SevenNet-l3i5 (machine-learned potential) predicts that orthorhombic CoCuNiPt (Pmmm) has a Voigt–Reuss–Hill shear modulus of 73.62 GPa and a Hill-averaged Young's modulus of 197.6 GPa.

GFN1-xTB (tight binding) predicts that wurtzite gallium arsenide (P6₃mc) has a Voigt–Reuss–Hill shear modulus of 29.52 GPa, a Hill-averaged Young's modulus of 75.09 GPa, a stiffness matrix element C11 of 97.96 GPa, a stiffness matrix element C12 of 37.30 GPa, a stiffness matrix element C13 of 26.57 GPa and a stiffness matrix element C33 of 117.0 GPa. Experimentally, GaAs (F-43m) has a shear modulus of 47 GPa (polycrystal, 298 K). Experimentally, GaAs (zincblende, F-43m) has a Young's modulus of 120 GPa.

LDA predicts that KGeI3 (Pm-3m) has a Voigt–Reuss–Hill shear modulus of 12.95 GPa, a Hill-averaged Young's modulus of 32.95 GPa, a stiffness matrix element C11 of 56.44 GPa, a stiffness matrix element C12 of 7.89 GPa and a stiffness matrix element C44 of 8.27 GPa.

PBEsol gives γ-copper(I) chloride (initial structure: zinc blende) a Voigt–Reuss–Hill shear modulus of 11.08 GPa, a Hill-averaged Young's modulus of 31.40 GPa, a total energy per atom referenced to the wurtzite (B4) structure of -0.72 meV per atom, a Poisson's ratio (Hill) of 0.417 and a polycrystalline P-wave velocity of 4.192 km s⁻¹. Measurements on it find a shear modulus of 8.9 GPa, a Young's modulus of 24.8 GPa, a Poisson's ratio of 0.396 (zincblende, Hill average from single-crystal stiffnesses, ultrasonic pulse) and a longitudinal speed of sound of 3.512 km/s (zincblende, Hill average from single-crystal stiffnesses, ultrasonic pulse).

PBEsol gives cubic indium(I) bromide (Pm3̄m) a Voigt–Reuss–Hill shear modulus of 8.93 GPa, a Hill-averaged Young's modulus of 24.21 GPa, a stiffness matrix element C11 of 39.14 GPa, a stiffness matrix element C12 of 22.34 GPa and a stiffness matrix element C44 of 9.31 GPa.

Tersoff (force field) predicts that 4H-Ge (P63/mmc) has a Voigt–Reuss–Hill shear modulus of 58.08 GPa, a Hill-averaged Young's modulus of 138.8 GPa, a stiffness matrix element C11 of 156.7 GPa, a stiffness matrix element C12 of 39.47 GPa, a stiffness matrix element C13 of 31.28 GPa and a stiffness matrix element C33 of 164.9 GPa. As measured, Ge (Fd-3m) has a shear modulus of 54.6 GPa and a Young's modulus of 131.7 GPa (298 K).

PBE gives hexagonal CaCdGeP₂ (P6₃mc) a Voigt–Reuss–Hill shear modulus of 25.73 GPa, a Hill-averaged Young's modulus of 65.94 GPa, a stiffness matrix element C11 of 92.93 GPa, a stiffness matrix element C12 of 30.02 GPa, a stiffness matrix element C13 of 31.41 GPa and a stiffness matrix element C33 of 81.53 GPa.

PET-OMat-S (machine-learned potential) predicts that zinc-blende GeSi has a Voigt–Reuss–Hill shear modulus of 53.24 GPa, a Hill-averaged Young's modulus of 128.3 GPa and an energy difference ΔE with respect to the Cm phase of 8.08 meV per atom.

PET-MAD-S 1.6 (machine-learned potential) gives InN (F-43m) a Voigt–Reuss–Hill shear modulus of 52.99 GPa, a Hill-averaged Young's modulus of 141.0 GPa, a total energy per atom referenced to the wurtzite (B4) structure of 14.26 meV per atom, a Poisson's ratio (Hill) of 0.330, a Vickers hardness H_V from an empirical formula of 8.002 GPa and a polycrystalline P-wave velocity of 5.521 km s⁻¹. In the lab, InN (P63mc) shows a nanoindentation hardness of 8.8 GPa (295 K, nanoindentation on the basal faces).

PET-OMat-S (machine-learned potential) gives In4AlSb5 (Cm) a Voigt–Reuss–Hill shear modulus of 19.08 GPa, a Hill-averaged Young's modulus of 49.39 GPa, a Poisson's ratio (Hill) of 0.294, a Vickers hardness H_V from an empirical formula of 2.881 GPa, a polycrystalline P-wave velocity of 3.557 km s⁻¹ and an aggregate shear-wave velocity V_S of 1.921 km s⁻¹.

PET-OMAD-S (machine-learned potential) gives TiN (Fm-3m) (on the lattice of ZrN) a Voigt–Reuss–Hill shear modulus of 83.24 GPa, a Hill-averaged Young's modulus of 197.3 GPa, a stiffness matrix element C11 of 166.1 GPa, a stiffness matrix element C12 of 73.52 GPa, a stiffness matrix element C44 of 123.2 GPa and a Poisson's ratio (Hill) of 0.185. Experiment gives unstrained TiN (cubic, Fm-3m) a shear modulus of 192 GPa and a Poisson's ratio of 0.19. Experiment gives unstrained TiN (rock-salt, Fm-3m) a Young's modulus of 466 GPa.

PBEsol predicts that tetragonal zirconium germanate (I4̄m2) has a Voigt–Reuss–Hill shear modulus of 54.61 GPa, a Hill-averaged Young's modulus of 148.8 GPa, a stiffness matrix element C11 of 307.4 GPa, a stiffness matrix element C12 of 100.1 GPa and a stiffness matrix element C13 of 136.7 GPa.

PET-OMAD-S (machine-learned potential) predicts that monoclinic NbSi₆TaZr (P2) has a Voigt–Reuss–Hill shear modulus of 108.3 GPa, a Hill-averaged Young's modulus of 262.8 GPa, a Poisson's ratio (Hill) of 0.214, a polycrystalline P-wave velocity of 6.715 km s⁻¹, an aggregate shear-wave velocity V_S of 4.051 km s⁻¹ and a Debye temperature from elastic constants of 541.6 K.

SevenNet-l3i5+D3(BJ) (machine-learned potential) gives CSi3O8 (C2) a Voigt–Reuss–Hill shear modulus of 47.83 GPa and a Hill-averaged Young's modulus of 96.34 GPa.

PET-MAD-S 1.6 (machine-learned potential) predicts that TiNbN2 (Pmm2) (on the lattice of TiWN2) has a Voigt–Reuss–Hill shear modulus of 236.5 GPa, a Hill-averaged Young's modulus of 563.5 GPa, a Poisson's ratio (Hill) of 0.192, a polycrystalline P-wave velocity of 9.341 km s⁻¹, an aggregate shear-wave velocity V_S of 5.770 km s⁻¹ and a Debye temperature from elastic constants of 883.5 K.

MACE-MPA-0 (machine-learned potential) gives tetragonal zirconium silicon selenide (P4/nmm) (lattice fixed to that of ZrSiS) a Voigt–Reuss–Hill shear modulus of 117.4 GPa, a Hill-averaged Young's modulus of 296.8 GPa, a stiffness matrix element C11 of 352.7 GPa, a stiffness matrix element C12 of 162.8 GPa, a stiffness matrix element C13 of 133.7 GPa and a stiffness matrix element C33 of 327.6 GPa.

PBEsol predicts that 6H-silicon carbide (initial structure: P63mc) has a Voigt–Reuss–Hill shear modulus of 184.8 GPa, a Hill-averaged Young's modulus of 434.4 GPa, a stiffness matrix element C11 of 493.1 GPa, a stiffness matrix element C12 of 116.9 GPa and a stiffness matrix element C13 of 60.91 GPa. In the lab, SiC (P63mc) shows a shear modulus of 195 GPa (α (mainly 6H), ceramic, hot-pressed, Al-based sintering aid, ultrasonic wave speeds), a Young's modulus of 450 GPa (α (6H)), a C11 of 501 GPa (6-layer polytype, single crystal, 300 K), a C12 of 111 GPa (6-layer polytype, single crystal, 300 K) and a C13 of 52 GPa (6H).

MACE-MPA-0 (machine-learned potential) predicts that orthorhombic AuCuInZr₂ (Cmmm) has a Voigt–Reuss–Hill shear modulus of 32.97 GPa and a Hill-averaged Young's modulus of 89.21 GPa.

PET-OMAD-S+D3(BJ) (machine-learned potential) gives α-bismuth selenide a Voigt–Reuss–Hill shear modulus of 23.43 GPa, a Hill-averaged Young's modulus of 60.52 GPa, a stiffness matrix element C11 of 81.13 GPa, a stiffness matrix element C12 of 27.22 GPa, a stiffness matrix element C13 of 38.30 GPa and a stiffness matrix element C33 of 65.76 GPa. Experimentally, Bi2Se3 (rhombohedral, R-3m) has a Young's modulus of 58.6 GPa (298 K, 360 nm polycrystalline (001)-oriented film on sapphire, nanoindentation).

MACE-MPA-0 (machine-learned potential) gives TaNiSi2 (Pmn21) a Voigt–Reuss–Hill shear modulus of 47.36 GPa and a Hill-averaged Young's modulus of 132.3 GPa.

PET-OMAD-S (machine-learned potential) gives orthorhombic Mo₂NbSi₁₀W₂ (Fmmm) a Voigt–Reuss–Hill shear modulus of 153.5 GPa and a Hill-averaged Young's modulus of 366.1 GPa.

PBEsol gives orthorhombic AlAsGaSb (Pmm2) a Voigt–Reuss–Hill shear modulus of 34.40 GPa, a Hill-averaged Young's modulus of 86.70 GPa, a Poisson's ratio (Hill) of 0.260, a Vickers hardness H_V from an empirical formula of 5.194 GPa, a polycrystalline P-wave velocity of 4.734 km s⁻¹ and an aggregate shear-wave velocity V_S of 2.695 km s⁻¹.

PET-OMat-S (machine-learned potential) predicts that monoclinic HgMnSSe (Cm) (remark: doubtful) has a Voigt–Reuss–Hill shear modulus of 12.70 GPa, a Hill-averaged Young's modulus of 35.03 GPa, a Poisson's ratio (Hill) of 0.379, a polycrystalline P-wave velocity of 3.364 km s⁻¹, an aggregate shear-wave velocity V_S of 1.483 km s⁻¹ and a Debye temperature from elastic constants of 167.5 K.

PBE gives rutile SnO2 (P42/mnm) a Voigt–Reuss–Hill shear modulus of 84.04 GPa, a Hill-averaged Young's modulus of 216.7 GPa, a stiffness matrix element C11 of 208.9 GPa, a stiffness matrix element C12 of 139.7 GPa and a stiffness matrix element C13 of 127.1 GPa. When SnO2 (P42/mnm) is measured, the shear modulus is 101 GPa (single crystal, Voigt-Reuss-Hill average of ultrasonic elastic constants), the Young's modulus is 230 GPa (typical, dense ceramic), the C11 is 261.7 GPa (single crystal), the C12 is 177.2 GPa (single crystal) and the C13 is 155.5 GPa (single crystal).

MACE-MPA-0 (machine-learned potential) gives cubic Fe₃Sn (Fm3̄m) a Voigt–Reuss–Hill shear modulus of 50.44 GPa, a Hill-averaged Young's modulus of 137.0 GPa, a stiffness matrix element C11 of 190.9 GPa, a stiffness matrix element C12 of 146.0 GPa, a stiffness matrix element C44 of 85.89 GPa and a Poisson's ratio (Hill) of 0.358.

MACE-MPA-0+D3(BJ) (machine-learned potential) gives rhombohedral Al₂GaO₆Sc (R3) a Voigt–Reuss–Hill shear modulus of 103.5 GPa, a Hill-averaged Young's modulus of 266.4 GPa, a stiffness matrix element C11 of 384.8 GPa, a stiffness matrix element C12 of 167.2 GPa, a stiffness matrix element C13 of 119.7 GPa and a stiffness matrix element C33 of 312.4 GPa.

r²SCAN predicts that α-quartz silica (P3₂21) has a Voigt–Reuss–Hill shear modulus of 43.80 GPa, a Hill-averaged Young's modulus of 94.72 GPa, a stiffness matrix element C11 of 85.31 GPa, a stiffness matrix element C12 of 8.75 GPa and a stiffness matrix element C13 of 11.81 GPa. Experimentally, it has a shear modulus of 45 GPa (quartz), a Young's modulus of 76 GPa (quartz, single crystal, whisker, tensile along whisker axis), a C11 of 86.74 GPa (alpha quartz, single crystal), a C12 of 6.7 GPa (α (trigonal), single crystal, 298 K) and a C13 of 12 GPa (α-quartz, single crystal, 293 K, ultrasonic).

PET-MAD-S 1.6 (machine-learned potential) predicts that rhombohedral BMg₂O₆V (R3) has a Voigt–Reuss–Hill shear modulus of 74.94 GPa, a Hill-averaged Young's modulus of 189.7 GPa, a stiffness matrix element C11 of 299.4 GPa, a stiffness matrix element C12 of 91.68 GPa, a stiffness matrix element C13 of 49.07 GPa and a stiffness matrix element C33 of 249.5 GPa.

Stillinger-Weber (force field) gives orthorhombic S₃SeTe₂Zn₆ (Pmm2) a Voigt–Reuss–Hill shear modulus of 31.09 GPa, a Hill-averaged Young's modulus of 83.44 GPa, a Poisson's ratio (Hill) of 0.342, a polycrystalline P-wave velocity of 5.150 km s⁻¹, an aggregate shear-wave velocity V_S of 2.523 km s⁻¹ and a Debye temperature from elastic constants of 295.3 K.

MACE-MPA-0 (machine-learned potential) predicts that monoclinic MnN₂Sn (C2/m) has a Voigt–Reuss–Hill shear modulus of 39.53 GPa, a Hill-averaged Young's modulus of 107.1 GPa, a Poisson's ratio (Hill) of 0.355, a polycrystalline P-wave velocity of 5.024 km s⁻¹, an aggregate shear-wave velocity V_S of 2.382 km s⁻¹ and a Debye temperature from elastic constants of 348.3 K.

LDA gives 4H-tin disulfide (P6₃mc) a Voigt–Reuss–Hill shear modulus of 26.87 GPa, a Hill-averaged Young's modulus of 66.40 GPa, an energy difference ΔE with respect to the Fd3̄m phase of -8.12 meV per atom and a Poisson's ratio (Hill) of 0.236.

MACE-MPA-0 (machine-learned potential) predicts that K3ClI2 (P-3m1) has a Voigt–Reuss–Hill shear modulus of 6.77 GPa, a Hill-averaged Young's modulus of 17.30 GPa, a stiffness matrix element C11 of 21.41 GPa, a stiffness matrix element C12 of 8.28 GPa, a stiffness matrix element C13 of 9.46 GPa and a stiffness matrix element C33 of 19.09 GPa.